Computed values

When TiSi2C3 (P3m1) is calculated with LDA, the volume is 11.0 Å³/atom.
When Os (P63/mmc) (+1% uniaxial strain along [11-20]) is calculated with PBEsol, the lowest optical phonon at the zone centre (negative if imaginary) is 166.4 cm⁻¹.
When SnHfO4 (Cmmm) is calculated with revPBE, the calculated smallest direct gap is 1.830 eV.
When CsCl-type AgZn is calculated with LDA, the density of states within about 0.2 eV of the Fermi level is 0.236 states/eV per atom, the mean Fermi velocity is 14.82 10⁵ m/s, the shear modulus (Hill average) is 28.95 GPa, the Young's modulus (Hill average) is 80.80 GPa, the elastic constant C11 is 136.9 GPa and the elastic constant C12 is 124.5 GPa. In the lab, AgZn (Pm-3m) shows a C11 of 101.9 GPa (ultrasonic pulse-echo data of Matsuo 1980).
We ran SevenNet-0 (machine-learned potential) on RbLiMgF4 (P4/mmm) and found that its lowest optical phonon at the zone centre (negative if imaginary) is -46.06 cm⁻¹.
We ran PBEsol on Au3Ag3Sn2 (Pmm2) (-0.8% uniaxial strain along [010]) and found that its volume is 18.8 Å³/atom.
When Hf2Ta3WC6 (Cm) is calculated with MACE-MPA-0 (machine-learned potential), the volume is 11.4 Å³/atom.
We ran PBE on Ga2CS (R3m) (under uniaxial strain of -2% in the [0001] direction) and found that its lowest optical phonon at the zone centre (negative if imaginary) is 101.3 cm⁻¹.
When FeNiB (Fmmm) (-1% equibiaxial strain in (010)) is calculated with PBE, the lattice constant a is 4.170 Å, the lattice constant b is 7.106 Å, the lattice constant c is 7.161 Å, the density is 7.846 g/cm³, the mean distance to the nearest neighbour is 2.127 Å and the shortest distance from Ni to its first shell of neighbours is 2.142 Å.
When a freestanding sheet of ordered Mo0.75W0.25S2 (+1.6% in-plane biaxial strain) is calculated with GFN1-xTB (tight binding), the energy relative to the unstrained cell is 5.519 meV/atom and the mean in-plane stress, positive in tension is 1.742 N/m.
We ran optB88-vdW on TiPd2Ir (Fm-3m) and found that its density of states within about 0.2 eV of the Fermi level is 0.896 states/eV per atom and its mean Fermi velocity is 2.868 10⁵ m/s.
When zinc blende Si0.5Ge0.5 is calculated with SevenNet-0 (machine-learned potential), the shear modulus (Hill average) is 31.46 GPa, the Young's modulus (Hill average) is 83.07 GPa, the elastic constant C11 is 114.2 GPa, the elastic constant C12 is 58.29 GPa and the elastic constant C44 is 34.03 GPa.
When Ti3C2 (R3m) (+1% biaxial strain in the (0001) plane) is calculated with PBE, the volume is 12.4 Å³/atom.
When Mo2RuCo (P4/mmm) (using the Ta2RuCo cell parameters) is calculated with PBEsol (remark: without LO-TO splitting), the highest zone-center phonon is 181 cm-1.
We ran PET-OMAD-S (machine-learned potential) on MgAg6Cl8 (Fm-3m) (+1.6% equibiaxial strain in (110)) and found that its volume is 21.6 Å³/atom.
We ran PET-OMat-S+D3(BJ) (machine-learned potential) on ordered Hf0.75Zr0.25O2 (Pmm2) and found that its volume is 11.1 Å³/atom.
When CdPbSSe (R3m) (+1% equibiaxial strain in (10-10)) is calculated with rev-vdW-DF2, the volume is 25.7 Å³/atom.
We ran PBE on L12 AuAg3 (Pm-3m) (using the MgAg3 cell parameters) and found that its calculated band gap is 0.00 eV.
When Hf2AgCd (P4mm) is calculated with PBEsol, the bulk modulus is 117 GPa.
We ran PBEsol on ScGaO3 (R3c) (-1% biaxial strain in the (0001) plane) and found that its energy relative to the unstrained cell is 2.612 meV/atom and its mean in-plane stress, positive in tension is -3.930 GPa.
When YGa2N3 (Cm) is calculated with PBEsol, the mean distance from the Y site to its 4 nearest neighbours is 2.190 Å.
When a freestanding sheet of Ga3As3H2 (using the Ga3P3H2 cell parameters) is calculated with HSE06@PBE, the calculated smallest direct gap is 2.074 eV.
When Ge3N4 (P31c) (+3% equibiaxial strain in (0001)) is calculated with PBE (remark: doubtful), the hole mass (harmonic mean over directions) is 1.308 m_e.
We ran r2SCAN on ordered In0.5Ga0.5Bi (R-3m) and found that its volume is 28.4 Å³/atom.